Calculated properties

DFT-PBEsol run on 2H-Si₀.₅Ge₀.₅, +2.4% axial strain along [112̄0] at fixed cross-section finished: average nearest-neighbor distance ⟨dNN⟩ = 2.412 Å, d_min(Si–first shell) = 2.412 Å, longest center-to-vertex distance in the Si coordination polyhedron = 2.429 Å
DFT-PBEsol run on Ru₃VZr₂Si₃ (space group No. 38) finished: average DOS within approximately ±0.2 eV of the Fermi level = 0.652 states/eV per atom, degree of spin polarisation around EF = 9.20 %, maximum local spin moment = 0.713 μ_B
DFT-PBEsol run on Cs6CoZnCl10 (space group I-42m), -2.4% uniaxial strain along [110] finished: volume = 32.7 Å³ per atom
DFT-PBE run on tetragonal CuBa₂Tl₂O₆, +2.25% (100) biaxial strain (remark: doubtful) finished: strain along the (100) plane normal = -1.532 %
DFT-r2SCAN run on ordered MoSe₁.₅Te₀.₅ (space group No. 156), -1.5% (0001) biaxial strain finished: directionally averaged hole effective mass (harmonic mean) = 1.315 mₑ
DFT-r2SCAN run on Zn₄SiS₆ (space group No. 9) finished: calculated smallest valence-to-conduction band gap at the same k-point = 2.215 eV
DFT-PBEsol run on AlBN₂ (space group No. 156) finished: wavenumber of the lowest-lying optical phonon at the Brillouin zone centre (negative if imaginary) = 301.7 cm⁻¹, mean high-frequency relative permittivity = 4.936, orientationally averaged refractive index in the long-wavelength limit = 2.222, Δn (ne − no) = 0.003
DFT (LDA) run on TaBiPb₂O₆ (space group No. 87) finished: ΔHf = -1.96 eV per atom
optB88-vdW run on GeTe, two-dimensional structure finished: wavenumber of the lowest-lying optical phonon at the Brillouin zone centre (negative if imaginary) = 61.23 cm⁻¹
AM05 run on ordered Hf₀.₅Ti₀.₅O₂ (space group No. 26) finished: directionally averaged hole effective mass (harmonic mean) = 2.945 mₑ
PET-OMat-S (machine-learned potential) run on A-type Lu₂O₃, -0.75% (0001) biaxial strain finished: wavenumber of the lowest-lying optical phonon at the Brillouin zone centre (negative if imaginary) = 100.7 cm⁻¹
DFT-PBEsol run on ordered Mn₃Sn₀.₅Ge₀.₅C (space group No. 123), -1.5% (001) biaxial strain finished: lattice parameter a = 3.736 Å, unit-cell parameter c = 7.648 Å, theoretical density = 8.477 g/cm³, average nearest-neighbor distance ⟨dNN⟩ = 2.030 Å, d_min(Mn–first shell) = 1.870 Å, longest center-to-vertex distance in the Mn coordination polyhedron = 1.912 Å
DFT-PBE run on MgZn4O5 (space group R3m) finished: effective mass of electrons = 0.18 mₑ
rev-vdW-DF2 run on ScGe₂SbS₅ (space group No. 156) finished: calculated E_gap = 0.77 eV
RPBE run on Ti₂Zr₃Si₃ (space group No. 193) finished: average DOS within approximately ±0.4 eV of the Fermi level = 0.624 states/eV per atom
DFT-PBEsol run on ordered Hg₀.₂₅Zn₀.₇₅S (space group No. 156), +1.12% shear deformation between [11̄00] and [112̄0] finished: effective mass of electrons = 0.12 mₑ
WC run on Ti₃CN₂ (space group No. 71), -2.4% (010) biaxial strain finished: calculated E_gap = 0.00 eV
DFT-PBE run on NaNO2 (space group Imm2), +2% uniaxial strain along [010], other dimensions held finished: calculated E_gap = 2.46 eV; vs lab value: unstrained NaNO2 (Imm2): optical gap 3.14 eV (293.15 K, optical absorption edge)
WC run on Pb2AlNbO6 (space group P4/mmm), +3% uniaxial strain along [110], other dimensions held finished: calculated smallest valence-to-conduction band gap at the same k-point = 0.925 eV
vdW-DF2 run on ordered ScTe₀.₅Se₀.₅ (space group No. 156), ε_biax = +1.6% in the (0001) plane, all other strains zero (remark: doubtful: the average over energy may be far from the value at the Fermi level itself, and can even change the other way) finished: average DOS within approximately ±0.4 eV of the Fermi level = 0.625 states/eV per atom
PET-OMAD-S (machine-learned potential) run on AlInNSb (space group No. 160), +3% shear deformation between [0001] and [11̄00] finished: strain energy Es = 1.527 meV/atom, shear stress τ = 0.740 GPa
DFT-PBE run on ordered Mo₀.₅W₀.₅O₃ (space group No. 99), -1.6% (001) biaxial strain finished: volume = 14.4 Å³ per atom
DFT-PBEsol run on LN-type SnZnO₃, -1% strain applied along the [112̄0] axis finished: mean ε_trans = 0.344 %
DFT-PBE run on Cd₄SbB₃O₁₀ (space group No. 8), ε_biax = -3% in the (010) plane, all other strains zero finished: calculated E_gap = 1.80 eV